Simulation summary

In experiments on CoCl2 (R-3m), the band gap is 3.9 eV (film, 1 layer, scanning tunnelling spectroscopy at low temperature). GGA-PBEsol gives a 2D slab of CdCl2-type cobalt(II) chloride (3-layer) (remark: doubtful: the gap is so narrow that the bands may be crossed or inverted) a calculated band gap Eg of 0.0 eV.
In the lab, ZnTe (F-43m) shows a band gap of 2.26 eV (cubic, 300 K). LDA predicts that zinc-blende ZnTe has a calculated band gap Eg of 1.4 eV.